DFT results

[HSE06@PBE] Si2GeN4 [Imma]: computed electronic band gap = 3.15 eV
[HSEsol] silicon(001), 17.8-Å-thick slab passivated with hydrogen: computed electronic band gap = 1.48 eV; vs measured: bulk Si (diamond cubic, Fd-3m): band gap 1.1 eV
[HSE06@PBE] ordered Hf0.5Zr0.5O2(100) [#119], film thickness 4.0 Å: computed electronic band gap = 5.95 eV
[PBE+D3(BJ)] thortveitite-type indium disilicate(110), film thickness 15.4 Å: computed electronic band gap = 2.12 eV
[hybrid DFT (HSE06)] In2AlP3 [#44]: computed electronic band gap = 2.01 eV
[HSE06@PBE] arsenic triiodide [#148]: computed electronic band gap = 2.66 eV; vs measured: band gap 2.54 eV (single crystal, linear extrapolation to 0 K)
[DFT-PBE] PtCu [P4mm], (110) surface, 5.8 Å film: computed electronic band gap = 0.00 eV
[DFT (r2SCAN)] Sn3TeSe5, sheet: computed electronic band gap = 0.86 eV
[hybrid DFT (HSE06)] Pb2SnSe2Te(100) [#44], film thickness 8.7 Å: computed electronic band gap = 1.09 eV
[HSE06@PBE] potassium triselenide(110) [#36], film thickness 12.0 Å: computed electronic band gap = 1.73 eV
[GLLB-SC] β-gallium oxide(100), film thickness 5.9 Å: computed electronic band gap = 4.93 eV; vs measured: bulk Ga2O3 (β, C2/m): optical gap 4.7 eV (single crystal, (100) face, UV transmission)
[DFT-PBEsol] Mg4SSeTe2 [Pmm2]: computed electronic band gap = 1.71 eV
[TPSS] InGaSe2 [R3m], sheet, 2 layers: computed electronic band gap = 1.18 eV
[HSE06@PBE] AlBN2(010) [#26], film thickness 5.0 Å: computed electronic band gap = 3.14 eV
[DFT-PBEsol] Ni2In3 [P-3m1], (0001) surface, 10.5 Å film: computed electronic band gap = 0.00 eV
[HSE06@PBE] InGaS2 [R3m], sheet, 2 layers: computed electronic band gap = 2.20 eV